Compound	Space group	System	Theory	Remark	Result	experiment
SnHfO4	-	(010)-cut slab, film thickness ca. 7 Å, Miller indices {100} referred to the underlying tetragonal lattice	PW91	-	E_vac − E_CBM 5.42 eV	-
NiPdGeSi	Pmn2_1, #31	-	PET-OMat-S (machine-learned potential)	without LO-TO splitting	highest Γ-point phonon frequency 327 cm^-1	-
Nb2CN	P-3m1, #164	(10-10) facet, t_film = 10.4 Å	LDA (VWN)	-	DOS near EF (about ±0.2 eV) 0.388 states/eV per atom	-
zinc-blende AlN	-	(110) facet, t_film = 6.2 Å	HSE03	-	theoretical band gap Eg 3.41 eV	bulk AlN (zincblende, F-43m): band gap 5.34 eV
BeZnO2	I-42d	(110) surface, 7.6 Å film	PBE	-	theoretical direct gap Eg,dir 2.846 eV	-
Zn2CdMg2O5	R3m, #160	neutral Zn_i, 30-atom supercell, referenced to the pure elements	SevenNet-0 (machine-learned potential)	-	E_form 2.28 eV	-
SnMg2GeO6	R3, #146	In_Sn, site fraction 1/4	LAK	-	theoretical widest gap in the density of states around EF 3.189 eV; theoretical E_LUMO − E_HOMO 0.000 eV	-
GaIn2As2Sb	Imm2, #44	(100) facet, t_film = 4.3 Å	r²SCAN	-	ionization potential (IP) 5.25 eV	-
Sn4Ni3	C2/m, #12	-	LDA	-	DOS near EF (about ±0.2 eV) 0.449 states/eV per atom	-
ordered GeTe0.75Se0.25	-	free-standing 2D crystal	PBE0@PBE	-	ionization potential (IP) 4.79 eV	-
TaNbO5	Pmc21	-	r²SCAN	-	average volume per atom 17.3 Å³ per atom	-
ordered TiGe0.5Si1.5	C2, #5	-	PBEsol	-	heat of formation -0.61 eV per atom	-
Al4Y3LaO12	Im-3m, #229	-	PBEsol	-	effective mass of electrons 0.47 m0	-
ZrHf3S5Se3	Pm, #6	free-standing 2D crystal, 1L nanosheet	HSE06@PBE	-	E_vac − E_CBM 4.79 eV	-
NbZrN2	P-6m2, #187	neutral V_N, 36-atom supercell, referenced to the pure elements	PET-OMat-S (machine-learned potential)	-	E_form 2.62 eV	-
ZnCd4Se4S	Cm, #8	-	Stillinger-Weber (force field)	-	polycrystalline shear wave velocity 2.444 km/s; elastic Debye temperature θD 273.1 K	-
CoCr	-	(110)-cut slab, approx. thickness: 9 Å, orientation: {100} (parent cubic basis)	PBEsol	-	vacuum work function 4.70 eV	-
ZrMgN2	R-3m, #166	(11-20) facet, t_film = 6.4 Å	PBE	-	E_vac − E_CBM 2.31 eV	-
MgZnSe2	P3m1	-	PBEsol	-	effective mass of electrons 0.13 m0	-
Ni2CoSi6	Immm, #71	(001) facet, t_film = 5.7 Å	MACE-MPA-0 (machine-learned potential)	-	surface energy per unit area 1.37 J m⁻²	-
Mg4I5Br3	Cm	sheet, 2 layers	HSE06@PBE	-	E_vac − E_CBM 2.35 eV	-
perovskite LuLaO3	-	(100) facet, t_film = 5.9 Å	LDA	-	theoretical direct gap Eg,dir 3.140 eV	LuLaO3 (Pnma): optical gap 5.6 eV (at an unstated temperature, on a single crystal)
BiMn2As	P-6m2, #187	(11-20) facet, t_film = 7.6 Å	PBEsol	-	vacuum work function 4.40 eV	-
6H-ZnS	P63mc	Cu substituting for Zn (site 2 of 3), 1 in 18	PBEsol	-	energy of substitution 1.67 eV	-
TaHfSrBaO6	F-43m, #216	Cr_Ta, site fraction 1/4	PBE	-	unit-cell parameter a 8.224 Å; mean dopant-site bond length (CN = 6) 2.039 Å; per-atom volume change ΔV/V0 -1.213 %	-
MgGeP2	I-42d	-	SCAN	-	theoretical direct gap Eg,dir 1.771 eV	MgGeP2 (sphalerite, F-43m): band gap 2.0 eV
anti-CdCl2-type Cs2O	R-3m, #166	(11-20) facet, t_film = 18.6 Å	PBEsol	-	E_vac − E_CBM 1.37 eV	Cs2O (R-3m): electron affinity 0.6 eV
Ru	Fm-3m, #225	(111) facet, t_film = 13.2 Å	PBEsol	doubtful: it includes the strain energy of another functional's geometry	surface energy per unit area 2.72 J m⁻²	-
SnZnO3	C2/m, #12	-	PBE	-	theoretical direct gap Eg,dir 1.592 eV	SnZnO3 (R-3): band gap 3.7 eV (powder, optical absorption)
HfTiGe2	Pmma	Zr substituting for Hf, 25% Zr	rev-vdW-DF2	-	DOS near EF (about ±0.4 eV) 0.520 states/eV per atom	-
Rh2O3(II)-type In2O3	-	(010) facet, t_film = 5.6 Å	HSE06@PBE	-	theoretical direct gap Eg,dir 1.889 eV	bulk In2O3 (Ia-3): band gap 2.6 eV
W2ZnMgO8	P2, #3	vanadium atom occupying a tungsten lattice site (site 1 of 2), site fraction 1/8	r²SCAN	-	net spin magnetic moment per cell 1 μ_B; maximum spin magnetic moment on a single atom 0.218 μ_B	-